BEEF-vdW predicts that the (100) surface plane of tetragonal Tl2ZnSnSe4 (#121) (slab thickness = 12.0 Å) has an E_vac − E_VBM of 5.96 eV.

hybrid DFT (HSE06) gives a substitutional S impurity at the P site in orthorhombic ZnGePAs (#24) (sublattice concentration 1/8) a theoretical largest spacing between adjacent energy levels near the Fermi level of 0.993 eV and a theoretical energy gap between occupied and unoccupied states of 0.000 eV.

PET-OMat-S (machine-learned potential) predicts that a neutral native Se interstitial in cubic Y4ZnSe3 (#221) (vs. pure elements, 32 atoms/cell) has a defect formation enthalpy ΔH_f of 0.37 eV.

HSE03 gives orthorhombic Al4Co4Ni4Cu3Ag (#71) (remark: doubtful) an alloy formation enthalpy from the Pmmm parent compounds AlCoNiCu and AlCoNiAg of 5.151 meV/atom.

PET-OMat-S (machine-learned potential) gives monoclinic Nb6Co2BiSb (#6) a polycrystalline shear wave velocity of 2.380 km/s and a θ_D from elastic constants of 300.8 K.

DFT (PBEsol) predicts that a substitutional S impurity at the Se site (site 2 of 4) in triclinic Hg5Zn2Se7 (#1) (sublattice concentration 1/14) has a ΔE_sub of -0.04 eV.

DFT (r2SCAN) predicts that trigonal PdNiCuIn2 (#156) has a mean density of states in a window of roughly ±0.4 eV centred on E_F of 0.451 states/eV per atom.

vdW-DF-C09 gives a (001) film of HfNb2Ge (about 8 Å thick (on the ordered crystal's own axes), with Zr for the outermost Nb) a vacuum work function of 3.50 eV.

GAM predicts that TiW2CrN2 (P4mm) (remark: doubtful: it includes the strain energy of another functional's geometry) has a ΔE_f of -0.13 eV per atom.

LAK predicts that WS3 (P6/mmm) has a mean density of states in a window of roughly ±0.4 eV centred on E_F of 0.427 states/eV per atom.

DFT (r2SCAN) gives hexagonal SrRuO3 (#194) a mean density of states in a window of roughly ±0.4 eV centred on E_F of 0.332 states/eV per atom, a spin polarization ratio near the Fermi energy of -25.33 % and a maximum site-projected spin moment of 0.812 μB. Measurements on SrRuO3 (Pnma) find an ordered moment of 1.4 μB (for Ru, neutron powder diffraction).

hybrid DFT (HSE06) predicts that monoclinic LiCaMgSiN3 (#12) has an atomic volume of 11.6 Å³ per atom.

DFT (r2SCAN) gives a neutral Ir antisite on the Ni site (next to 1 Ir and 11 Ni) in tetragonal IrNi8 (#139) (cell size N_atoms = 27) (remark: doubtful) a net spin magnetization integrated over the cell of 20.98 μB.

DFT (r2SCAN) predicts that the (110) surface plane of tetragonal FePd2Cu (#123) (slab thickness = 5.8 Å) has an average nearest-neighbour interatomic distance of 2.579 Å, a film thickness (nucleus to nucleus) of 3.926 Å and a minimum interatomic distance of 2.535 Å.

r2SCAN+SOC predicts that Pb substituting for Nb in Nb2GaC MAX phase (P63/mmc) (1 in 16) has a mean density of states in a window of roughly ±0.4 eV centred on E_F of 0.416 states/eV per atom.

r2SCAN+SOC gives a neutral H interstitial in Mg3Sc4Ru (P4/mmm) (32-atom cell) a mean density of states in a window of roughly ±0.4 eV centred on E_F of 0.715 states/eV per atom.

optB88-vdW predicts that a neutral Ge interstitial in SrMgIrGe2 (I-4m2) (25-atom cell) has a mean density of states in a window of roughly ±0.4 eV centred on E_F of 0.456 states/eV per atom.

MS-B86bl gives the (11-20) surface plane of rhombohedral Sc2SiSe (#166) (slab thickness = 11.3 Å) (remark: doubtful: it includes the strain energy of another functional's geometry) a surface energy σ of 1.23 J m-2.

DFT (r2SCAN) predicts that Ca2Au4AgGa3 (P-4m2) has a lattice parameter a of 4.324 Å and a length of lattice vector c of 11.06 Å.

DFT (r2SCAN) predicts that a film with its surfaces parallel to the (10-10) planes of Ca3PtAl3Sn2 (film thickness ~12 Å, plane indexed on the ordered lattice, Li replacing the outermost Ca atoms) has a mean density of states in a window of roughly ±0.2 eV centred on E_F of 0.458 states/eV per atom.

LDA+SOC predicts that the (10-10) surface plane of trigonal PdAuSb2 (#164) (slab thickness = 7.4 Å) has a surface energy σ of 0.72 J m-2.

DFT (r2SCAN) predicts that a substitutional Sb impurity at the Se site in tetragonal CuAl2Se4 (#111) (sublattice concentration 1/16) has a ΔE_sub of 1.47 eV.

SevenNet-0 (machine-learned potential) predicts that orthorhombic Ag2Cu2Pd (#38) has an isotropic shear modulus μ (Hill approximation) of 30.89 GPa, a Young's modulus (Voigt–Reuss–Hill average) of 85.38 GPa, a max. Γ phonon freq. (computed cell) of 202.4 cm-1, an alloy formation enthalpy from the I4/mmm parent compounds Ag2Cu3 and Ag2Pd3 of -49.70 meV/atom, a Voigt-Reuss-Hill Poisson ratio ν_VRH of 0.382 and a polycrystalline longitudinal elastic wave velocity v_l of 4.031 km/s.

DFT (LDA) predicts that a substitutional Mo impurity at the As site in tetragonal NaMgAsO4 (#82) (sublattice concentration 1/5) (remark: doubtful: it includes the strain energy of another functional's geometry) has a ΔE_sub of -0.69 eV.